Calculated properties

[GGA-PBE] InS, 2D slab, uniaxial Δa/a_0 = +4.5%, with a the shortest lattice vector: calculated bandgap = 1.34 eV
[PBE+D3(BJ)] AlB3N4 (space group #44), at p = 6 GPa: average electron effective mass = 0.45 m_e
[LDA] ordered Ga1.5Al0.5O3 (space group #146), biaxial ε_∥ = +3%, (0001) plane: hole effective mass m_h* harmonically averaged over directions = 1.653 m_e
[PET-MAD-S 1.6 (machine-learned potential)] BaB2ZrO6 (space group R-3), +1% biaxial strain in the (0001) plane: volume = 13.2 Å^3/atom [lab value: unstrained BaB2ZrO6 (R3c): volume 13.07 Å³/atom (diffraction)]
[HSE06@PBE] GeBr4 (space group #215): calculated bandgap = 3.49 eV
[r²SCAN] Pb5S2Se2Te (space group #119), at p = 1 GPa: volume = 32.5 Å^3/atom
[SevenNet-l3i5 (machine-learned potential)] Pd2CaPAs (space group #99): elastic stiffness c44 = 11.63 GPa
[GGA-PBEsol] Li4NH (space group #88): static ε_r = 11.8